Within DFT (LDA), Sc₂InN₃ (C2/m) is found to have a hole eff. mass (directional harmonic avg.) of 0.523 m_e. Within MACE-MPA-0 (machine-learned potential), V₃Al₂N (P4₁32) is found to have a mean atomic volume of 12.2 Å^3/atom. In experiments on HfCo (Pm-3m), the volume is 15.84 Å³/atom (diffraction). Within DFT-PBE, B2 HfCo (Pm3̄m) (remark: not the ground state) is found to have a mean atomic volume of 15.9 Å^3/atom. Within DFT-PBE, Hg₂Zn₃S₄Se (R3m) is found to have a calculated bandgap of 0.75 eV. Fe₃CoB₄ (Imm2) was studied in PET-OMat-S (machine-learned potential), where its mean atomic volume equals 7.9 Å^3/atom. Pb₃SSe₂ (Immm) was studied in DFT-HSE06, where its calculated bandgap equals 0.88 eV. As measured, CsYCdSe3 (Cmcm) has an optical gap of 2.54 eV (for light along the 11.1 Å axis, at an unstated temperature, by optical absorption, on a single crystal). Within HSE06@PBE, CsYCdSe₃ (Cmcm) ((010) in-plane biaxial strain of +2%) is found to have a calculated bandgap of 2.95 eV. Within DFT (LDA), ordered AlAs₀.₅Sb₀.₅ (R3m) is found to have an incompressibility of 63 GPa. Within r2SCAN+D3(BJ), ordered Zr₀.₅Ti₀.₅Cl₄ (P2) is found to have a mean atomic volume of 25.9 Å^3/atom. Within PBE+D3(BJ), VSnSe₄ (P3̄m1) (+1% strain applied along the [112̄0] axis) is found to have a mean atomic volume of 22.5 Å^3/atom. Within CHGNet 0.3.0+D3(BJ) (machine-learned potential), CuWO4 (P-1) (-1.5% biaxial strain in the (010) plane) is found to have a strain energy of 2.002 meV atom⁻¹ and an average of the two in-plane principal stresses (tension taken as positive) of -2.096 GPa. Within DFT-PBEsol, BaSrTi2O6 (Fm-3m) (+3% uniaxial strain along [111]) is found to have a lowest q = 0 optical phonon frequency ν_opt (minus sign if imaginary) of -185.6 1/cm. CuPt-ordered In₀.₅Al₀.₅P ((0001) in-plane biaxial strain of -3.6%) was studied in GLLB-SC, where its hole eff. mass (directional harmonic avg.) equals 0.312 m_e. Within DFT-PBEsol, TiSiO4 (F-43m) is found to have an aggregate compressional wave velocity V_P of 8.938 km s⁻¹, a polycrystalline transverse sound velocity of 3.695 km s⁻¹ and a Θ_D (elastic) of 454.0 K. Experimentally, LiFeAs (P4/nmm) has a volume of 14.94 Å³/atom (100 K, diffraction). LiFeAs (P4/nmm) was studied in SevenNet-l3i5 (machine-learned potential), where its mean atomic volume equals 15.1 Å^3/atom. Cs₂HgSe (Fm3̄m) (at the lattice parameters of Cs₂HgTe) was studied in DFT-PBEsol (remark: without LO-TO splitting), where its maximum zone-center phonon frequency (no LO-TO splitting) equals 58 1/cm. Within MACE-MPA-0 (machine-learned potential), Mg2Cu3O5 (Imm2) is found to have a mean atomic volume of 12.0 Å^3/atom. Within rev-vdW-DF2, InAlSeTe (P3m1) is found to have a hole eff. mass (directional harmonic avg.) of 0.325 m_e. hexagonal-diamond Ge (under an applied pressure of 4.5 GPa) was studied in GFN1-xTB (tight binding), where its calculated bandgap equals 0.00 eV. Within WC, BaNi₂As₂ (C2/m) ((001) in-plane biaxial strain of +1.6%) is found to have an electronic DOS in a window of about ±0.2 eV centered on the Fermi energy of 0.708 states/eV per atom. Within PBE+D3, RbNaHI (P4mm) (+1% strain applied along the [001] axis) is found to have a strain energy of 0.247 meV atom⁻¹ and a uniaxial stress σ (positive in tension) of 0.226 GPa. In experiments on ScN (Fm-3m), the static permittivity is 29.5 (film, spectroscopic ellipsometry). ScN (P6₃mc) (at the lattice parameters of InN) was studied in DFT-PBEsol, where its ε(0) equals 14.7. Within revPBE+D3(BJ), a sheet of CaCl2 (+2.4% biaxial strain in its plane) is found to have an electron affinity of 2.13 eV. Experimentally, Mg0.5Zn0.5O (alloy) has a band gap of 4.5 eV (film). Within GW (G0W0 from PBE), ordered Mg₀.₅Zn₀.₅O (P4̄m2) is found to have a calculated bandgap of 3.59 eV. Within DFT (LDA), ScBP₂ (P3̄m1) (uniaxially strained by +1.5% along [0001], zero transverse strain) is found to have a calculated bandgap of 0.00 eV. ordered Mg₀.₅Zn₀.₅Cu₃ (P4/mmm) (+1.6% biaxial strain parallel to (110), zero out-of-plane strain) was studied in DFT-r2SCAN, where its electronic DOS in a window of about ±0.2 eV centered on the Fermi energy equals 0.288 states/eV per atom, its strain energy equals 5.081 meV atom⁻¹ and its average of the two in-plane principal stresses (tension taken as positive) equals 4.340 GPa. HfWTe₈ (P422) ((001) in-plane biaxial strain of -2.25%) was studied in DFT-r2SCAN, where its electronic DOS in a window of about ±0.2 eV centered on the Fermi energy equals 0.271 states/eV per atom. Hf₃FeSi₃ (Pnma) was studied in DFT-PBE, where its max. atomic spin moment m_s equals 0.000 μ_B. GeSiCSn (P3m1) (at 4 GPa) was studied in DFT-PBEsol, where its calculated bandgap equals 0.00 eV. Within DFT (LDA), Cd₃Bi₂S₂Cl₈ (C2/m) is found to have a Θ_D (elastic) of 187.7 K. HfMo₂TiO₈ (P2/m) (uniaxially strained by +1.5% along [001], zero transverse strain) was studied in DFT-HSE06, where its max. atomic spin moment m_s equals 1.086 μ_B. Mg₄As₂Te (P6̄m2) was studied in DFT-PBEsol, where its mean atomic volume equals 29.4 Å^3/atom.